| formula | symmetry | system | method | remark | result | experiment |
|---|---|---|---|---|---|---|
| B1 N6 Sc5 | P3m1, trigonal | - | HSE06 | - | calculated minimum direct band gap 2.796 eV | - |
| Ga7 P3 Sb4 | R3m, rhombohedral | - | BLYP+D3(BJ) | - | formation enthalpy -0.19 eV per atom | - |
| HfO2 | P42/nmc | -2.4% uniaxial strain along [001] | HSE06@PBE | - | calculated minimum direct band gap 6.336 eV | unstrained HfO2 (phase not stated): smallest direct gap = 5.9 eV |
| β-Sb₂Te₃ | - | under 2 GPa | PBE+D3(BJ) | doubtful | electronic density of states near the Fermi level (within about 0.2 eV) 0.099 states/eV per atom; enthalpy difference with respect to the R3̄m structure 38.07 meV/atom | - |
| Fe2 Ni1 Pt1 | Cmmm, orthorhombic | - | EAM (force field) | - | mean atomic volume 11.8 Å³/atom | - |
| S2 W1 | - | two-dimensional (2D) nanosheet | PBEsol | - | ionization potential (IP) 5.73 eV | - |
| Ba2 Cr1 F9 Fe1 | P2₁, monoclinic | - | PBE+U | - | net magnetization 0.54 μB per atom | - |
| Mo1 O6 W1 | P2₁/m, monoclinic | +3% biaxial strain parallel to (001) | PBE | - | mean biaxial stress (tension positive) 6.612 GPa | - |
| Al3AsSb2 | Imm2 | -3% biaxial strain in the (001) plane | PBE | doubtful | direction-averaged optical dielectric constant 11.34 | - |
| Ga1 N3 Sc2 | P3̄m1, trigonal | - | PET-MAD-S 1.6+D3(BJ) (machine-learned potential) | - | K_0 226 GPa | - |
| Ge1 N8 Si2 Sn3 | C2, monoclinic | +1.5% biaxial strain parallel to (001) | PBEsol | - | largest Sn–ligand distance in the first coordination shell 2.073 angstrom; strain component in the direction normal to (001) -0.828 % | - |
| Cr1 Mo1 Ru6 | Pmm2, orthorhombic | - | PBE | - | mean atomic volume 13.8 Å³/atom | - |
| Cd1 S1 Te3 Zn3 | Pm, monoclinic | +1% biaxial strain parallel to (001) | Stillinger-Weber (force field) | - | mean atomic volume 27.6 Å³/atom | - |
| N4 Ta3 W1 | Imm2, orthorhombic | -2% biaxial strain parallel to (010) | r2SCAN | - | lattice parameter a 2.872 angstrom; unit-cell parameter b 11.62 angstrom; lattice constant c 4.957 angstrom; density 15.71 g/cm3; mean NN distance 2.194 angstrom; shortest Ta nearest-neighbour distance 2.189 angstrom | - |
| B2 CoAl | Pm-3m | at 3 GPa | PET-OMAD-S (machine-learned potential) | without LO-TO splitting | highest Γ-point phonon frequency 346 1/cm | - |
| Au3 Cs1 O2 | P3̄m1, trigonal | keeping the CsAg₃O₂ lattice | HSE06+D3(BJ) | - | calculated band-gap energy 2.40 eV | - |
| As2 Ga2 In3 Sb3 | Imm2, orthorhombic | - | PET-OMAD-S (machine-learned potential) | without LO-TO splitting | highest Γ-point phonon frequency 222 1/cm | - |
| Al1 As4 Ga3 | Pmm2, orthorhombic | under biaxial strain of +2% in the (100) plane, other dimensions fixed | GFN1-xTB (tight binding) | without LO-TO splitting | highest Γ-point phonon frequency 306 1/cm | - |
| hexagonal MoTe₂ | - | +1% biaxial strain parallel to (0001) | GW (G0W0@PBE) | - | calculated minimum direct band gap 1.221 eV | unstrained MoTe2 (P63/mmc): smallest direct gap = 1.06 eV (spectroscopic ellipsometry) |
| In6 N5 P1 | P3m1, trigonal | - | PBE+D3 | - | mean atomic volume 17.2 Å³/atom | - |
| Hg1 S2 Zn1 | P3m1, trigonal | under biaxial strain of +2% in the (112̄0) plane, other dimensions fixed | PBE | - | electron effective mass m* 0.06 mₑ | - |
| Hf2 Mo1 N4 Zr1 | Pmm2, orthorhombic | - | r2SCAN | - | electronic density of states near the Fermi level (within about 0.2 eV) 0.327 states/eV per atom | - |
| AgBr | F-43m | - | PBEsol+D3(BJ) | - | calculated minimum direct band gap 0.829 eV | AgBr (phase not stated): smallest direct gap = 4.44 eV (4.2 K, exciton peak plus binding energy, optical absorption) |
| wurtzite BeTe | - | - | PET-MAD-S 1.6 (machine-learned potential) | - | modulus of rigidity (Hill average) 36.38 GPa; isotropic Young's modulus in the Voigt–Reuss–Hill (VRH) scheme 89.18 GPa; C11 107.6 GPa; C12 32.72 GPa; C13 20.92 GPa; C33 123.4 GPa | - |